We ran GGA-PBEsol on TaW2B4 [Immm] and found that its density of states within about 0.4 eV of the Fermi energy is 0.321 states/eV per atom.

When PtPdTe2Se2 [P21/c] is calculated with PET-MAD-S 1.6 (machine-learned potential), the lowest optical-branch frequency at the BZ center (negative for an imaginary mode) is 35.94 cm⁻¹.

Experimentally, MnCo2Ge (Fm-3m) has an ordered moment of 3.25 μB (for Mn, XMCD). When L21 MnCo2Ge is calculated with LDA, the density of states within about 0.4 eV of the Fermi energy is 0.504 states/eV per atom, the degree of spin polarisation around E_F is 32.42 % and the largest local magnetic moment (spin contribution) is 2.879 μ_B.

When iodine replacing selenium (I_Se) in FrAu3Se2 [P-3m1] (substituted fraction x = 1/12) is calculated with r²SCAN, the computed max. energy gap near E_F is 1.553 eV and the computed E_LUMO − E_HOMO is 0.000 eV.

We ran GGA-PBEsol on the (010) surface of HfAs [Cmcm] (9.7 Å film) and found that its specific surface energy is 1.31 J m-2.

We ran r²SCAN on Hf2NiGeSi [C2/m] and found that its density of states within about 0.4 eV of the Fermi energy is 0.454 states/eV per atom.

When RuCo2Ni2 [C2/m] is calculated with r²SCAN, the net spin moment is 1.15 μB per atom.

When BaPbOsO6 [C2] is calculated with r²SCAN, the average volume per atom is 17.0 A^3/atom.

When germanium replacing aluminum (Ge_Al) in Ca3Al2Si2 [C2/m] (substituted fraction x = 1/10) is calculated with GGA-PBEsol, the substitution energy E_sub is -0.42 eV.

We ran GGA-PBEsol on TaSn [P213] and found that its average volume per atom is 19.5 A^3/atom.

We ran r²SCAN+D3(BJ) on CaAlAsO(11-20) [P63mc] (7.8 Å thick) and found that its electron affinity is 2.22 eV.

When a (100) slab of Mg2LaSnGe (around 9 angstroms thick, outermost magnesium swapped out for indium) is calculated with r²SCAN (remark: doubtful), the density of states within about 0.2 eV of the Fermi energy is 0.496 states/eV per atom.

We ran r²SCAN on a neutral antimony vacancy (V_Sb) (site 4 of 4) in InGa6As3Sb4 [Imm2] (28-atom supercell) and found that its average outward displacement of the defect's nearest neighbors is -0.254 angstrom and its largest atomic shift in the host crystal is 0.540 angstrom.

We ran LDA on Pt3Pd2Cu(10-10) [P-3m1] (7.1 Å thick) (remark: doubtful: it includes the strain energy of another functional's geometry) and found that its specific surface energy is 2.48 J m-2.

When Au2AgZn(11-20) [R-3m] (5.8 Å thick) is calculated with r²SCAN, the density of states within about 0.2 eV of the Fermi energy is 0.378 states/eV per atom.

We ran PET-OMAD-S (machine-learned potential) on a neutral calcium vacancy (V_Ca) (13-fold site) in Ca3Mg4Ge4 [C2/m] (33-atom simulation cell, with respect to the elemental phases) and found that its formation energy is 2.02 eV.